Calculated properties

SevenNet-0 (machine-learned potential) predicts that Nb₅MoPt₂ (space group P4̄m2) has a cell volume per atom of 17.3 Å³ per atom. HSE06 gives HfIrCoAl (space group I-4m2) a cell volume per atom of 15.0 Å³ per atom. PBEsol predicts that CaSnN₂ (space group R3̄m) has a cell volume per atom of 13.0 Å³ per atom. PET-MAD-S 1.6 (machine-learned potential) predicts that Sc₂S (space group P4/nmm) has a cell volume per atom of 20.5 Å³ per atom. AM05 predicts that Ta₄ReWMn₂ (space group Pmm2) has a cell volume per atom of 15.1 Å³ per atom. PET-OMat-S (machine-learned potential) predicts that Ca₃Ag₂ (space group P4/mbm) has a cell volume per atom of 29.3 Å³ per atom. r²SCAN gives BaAs₃ (space group C2/m) a cell volume per atom of 28.4 Å³ per atom. PBEsol gives YZrP₂ (space group R3̄m) a cell volume per atom of 19.7 Å³ per atom. PBEsol predicts that Nb₄BC₇ (space group P6̄m2) has a cell volume per atom of 8.9 Å³ per atom. MACE-MPA-0 (machine-learned potential) gives LaY₃Si₄ (space group Amm2) a cell volume per atom of 22.8 Å³ per atom. HSE06 predicts that AcZnAsO (space group P4/nmm) has a cell volume per atom of 20.4 Å³ per atom. PBEsol predicts that CoGeO₃ (space group C2/c) has a cell volume per atom of 10.8 Å³ per atom. As measured, it has a volume of 11.11 Å³/atom (diffraction). WC gives rock-salt HgS (space group Fm-3m) a cell volume per atom of 20.4 Å³ per atom. In the lab, HgS (F-43m) shows a volume of 25.05 Å³/atom (diffraction). GFN1-xTB (tight binding) gives In₃As₂P (space group Cmc2₁) a cell volume per atom of 27.5 Å³ per atom. HSE06 predicts that Cu₄CoSnSiS₇ (space group P1) (remark: not the ground state) has a cell volume per atom of 19.0 Å³ per atom. r²SCAN gives WGe2 (space group P6222) a cell volume per atom of 15.1 Å³ per atom.